TASK run on chalcopyrite magnesium silicon arsenide finished: calculated band-gap energy = 2.1 eV [experimental value: band gap = 1.83 eV]
DFT (PBE) run on GaAl5As6 (space group Pmm2) finished: calculated band-gap energy = 1.4 eV
HSE06@PBE run on tin zinc oxide (Sn3ZnO4) (space group Pmm2) finished: calculated band-gap energy = 1.2 eV
HSE06@PBE run on indium(III) phosphide (InP), (110) surface, 16.7 Å thick film finished: calculated band-gap energy = 1.7 eV [experimental value: bulk InP (sphalerite, F-43m): band gap = 1.35 eV (at Γ)]
HSE06 hybrid DFT run on CsGaS2-mC16 (space group C2/c), (001) surface, 8.3 Å thick film finished: calculated band-gap energy = 3.6 eV
DFT-LDA run on bismuth oxyselenide (Bi2O2Se) (space group I4/mmm), (101) surface, 7.4 Å thick film finished: calculated band-gap energy = 1.6 eV
DFT (PBEsol) run on ordered Mg0.6Zn0.4O (space group I4/mmm) finished: calculated band-gap energy = 2.0 eV
LAK run on CaGaGeH (space group P3m1) finished: calculated band-gap energy = 0.8 eV
PBEsol+D3(BJ) run on potassium lithium zinc sulfide (KLiZnS2) (space group I-4m2), (100) surface, 5.9 Å thick film finished: calculated band-gap energy = 1.4 eV
PW91 run on BiIn2SbTe6, two-dimensional crystal (remark: doubtful: the gap is so narrow that the bands may be crossed or inverted) finished: calculated band-gap energy = 0.1 eV
DFT (PBEsol) run on CaCl2 (space group Fm-3m) finished: calculated band-gap energy = 4.7 eV [experimental value: CaCl2 (Pnnm): band gap = 10.5 eV (single crystal, XPS and quantum yield)]
LDA (VWN) run on titanium tungsten carbide (TiWC2) (space group R-3m) finished: calculated band-gap energy = 0.0 eV
DFT-LDA run on Si2CGe (space group R3m), (11-20) surface, 10.1 Å thick film finished: calculated band-gap energy = 0.0 eV
WC run on lanthanum manganese cobalt silicide (La2MnCoSi2) (space group P-4m2) finished: calculated band-gap energy = 0.0 eV
HSE06@PBE run on YTaBr2Cl6 (space group P1) finished: calculated band-gap energy = 3.0 eV
DFT-LDA run on ordered CuIn0.5Al0.5Se2 (space group P-3m1), (11-20) surface, 5.9 Å thick film finished: calculated band-gap energy = 1.0 eV
WC run on LiHg3 intermetallic (space group P63/mmc), (0001) surface, 9.4 Å thick film finished: calculated band-gap energy = 0.0 eV [experimental value: bulk LiHg3 (DO_19, P63/mmc): band gap = 0 eV (a metal, no gap)]
rev-vdW-DF2 run on ordered Hf0.5Zr0.5O2, (010)-cut slab, about 10 Å thick, orientation given in the ordered crystal's axes, with sulfur in place of the outermost oxygen finished: calculated band-gap energy = 2.3 eV
GW (G₀W₀@PBE) run on lithium aluminum gallium oxide (Li3Al2GaO6) (space group C2/m) finished: calculated band-gap energy = 7.5 eV
HSE06 hybrid DFT run on Ca2TiMn2O8 (space group C2/m) finished: calculated band-gap energy = 3.6 eV
rev-vdW-DF2 run on lanthanum orthoniobate (LaNbO4) (space group I41/a), (001) surface, 8.8 Å thick film finished: calculated band-gap energy = 3.9 eV [experimental value: bulk LaNbO4 (monoclinic fergusonite, C2/c): band gap = 4.35 eV (powder, UV-vis diffuse reflectance)]
HSE06@PBE run on Ta2O5 (space group Cmmm), (010) surface, 6.6 Å film finished: calculated band-gap energy = 3.8 eV [experimental value: bulk Ta2O5 (phase not stated): band gap = 4.0 eV (approximate)]
PBEsol0 run on stishovite (silicon dioxide) (space group P42/mnm), (001) surface, 8.0 Å thick film finished: calculated band-gap energy = 5.3 eV [experimental value: bulk SiO2 (P42/mnm): optical gap = 8.75 eV (single crystal, 290 K, optical absorption threshold)]
HSE06@PBE run on BaSrNF (space group R3m), (11-20) surface, 5.8 Å thick film finished: calculated band-gap energy = 1.2 eV